compound; symmetry; case; measured; method; result
AgI (silver iodide); C2/c; -; AgI (phase not stated): band gap 2.8 eV (direct); HSE06+D3; theoretical E_g 1.73 eV
TiNi₂Cu; P6₃/mmc; -; -; DFT-r2SCAN; "shear modulus 40 GPa; modulus of elasticity 110 GPa"
CsW₂ReTe₃ (100) surface; P2₁/m; -; -; DFT-r2SCAN; adsorption energy of intact H₂ (r²SCAN) -0.06 eV
MgGa₂SnAs₄ (102) surface; I-42m; -; -; r²SCAN+rVV10; γ_surf 0.79 J/m2
Ba₂Al₂GeO₃; R32; -; -; DFT-r2SCAN; B_0 65 GPa
ordered Ga₀.₅Al₁.₅O₃; Imma; -; Ga0.5Al1.5O3 (alloy, R-3c): band gap 7.88 eV (film, XPS energy-loss onset); DFT-HSE06; "theoretical minimum vertical gap between the valence and conduction bands 5.71 eV; density ρ 4.30 g/cm³; ΔE vs. competing phases 23 meV atom⁻¹"
NaLiBe₃O₄; C2/m; -; -; DD-RSH-CAM; theoretical minimum direct energy gap less the fundamental gap with the dielectric-dependent range-separated hybrid DD-RSH-CAM 0.21 eV
BiCu₂SbS₄; P2₁/m; -; -; r²SCAN+D4; "shear modulus 28 GPa; modulus of elasticity 73 GPa"
AlZr₃Si₂Se₃; P2₁/m; -; -; DFT-r2SCAN; "shear modulus 74 GPa; modulus of elasticity 180 GPa"
Th₄Ge₃Bi (001) surface; Pmmm; -; -; RPBE; RPBE ΔE_ads(*N) -0.88 eV
beta′-molybdenum trioxide; P2₁/c; -; -; DFT-r2SCAN; "shear modulus 42 GPa; modulus of elasticity 89 GPa"
Cs10LiCu4Nb4AsTe20; C2; -; -; r²SCAN+rVV10; heat of formation -0.80 eV atom⁻¹
Ca₃CdSe₄; Pm-3m; -; -; r²SCAN+rVV10; "density ρ 4.55 g/cm³; ΔE vs. competing phases 36 meV atom⁻¹; cohesive energy E_c 4.25 eV atom⁻¹"
VReO₆; R3; -; -; r²SCAN+U; "density ρ 5.68 g/cm³; ΔE vs. competing phases 25 meV atom⁻¹"
YNi₆Si₆; P4/nbm; -; -; DFT-r2SCAN; "shear modulus 48 GPa; modulus of elasticity 131 GPa"
LiInO₂ (lithium indium oxide); I4₁/amd; -; -; r²SCAN+rVV10; "density ρ 5.94 g/cm³; cohesive energy E_c 4.49 eV atom⁻¹"
cubic CsHgCl₃; Pm-3m; -; volume 32.20 Å³/atom (diffraction); r²SCAN+rVV10; average volume per atom 29.5 Å3/atom
Ca₂IrSi (0001) surface; R3m; -; -; the study of adsorption in the RPA (on RPBE's orbitals and structures); RPA energy of atop CO relative to its most stable non-atop site 0.31 eV
MgSO₄ (magnesium sulfate); I4₁/a; -; MgSO4 (Pnma): volume 11.30 Å³/atom (4 K, diffraction); DFT-r2SCAN; average volume per atom 11.5 Å3/atom
Mg₂HfS₄ (010) surface; Cmmm; slab: large; -; the study of adsorption in HSE06 (starting from r²SCAN+rVV10's structures); HSE06 adsorption energy of CO -0.50 eV
CsPt₅SnTe₂; Cmmm; -; -; DFT-r2SCAN; heat of formation -0.49 eV atom⁻¹
BaPd₅ (10-10) surface; P6/mmm; -; -; DFT-r2SCAN; γ_surf 1.27 J/m2
Na₃ScIn₂S₆; C2/m; -; -; DFT-r2SCAN; average volume per atom 20.8 Å3/atom
SrLaAlTiO₆; P4bm; -; -; DFT-HSE06; theoretical E_g 3.42 eV